Crystal	Space group	experiment	Method	Result
zinc-blende GaAs	F-43m	density = 5.31 g/cm³ (cubic, 298 K)	DFT (r2SCAN)	density 5.28 g/cm³; energy above competing phases -453 meV/atom
paraelectric lithium metatantalate	-	LiTaO3 (R3c): volume = 10.57 Å³/atom (293 K, diffraction)	r2SCAN+rVV10	volume 11 Å³ per atom
ZnBe2Se3	I-4m2	-	DD-RSH-CAM with spin-orbit coupling	theoretical band gap 3.8 eV
Ag7HgZrTa7O24	R3	-	r2SCANh	electronic permittivity 5.36; lowest optical vibration at Γ 48 cm⁻¹; highest vibration at Γ, with the longitudinal shift 923 cm⁻¹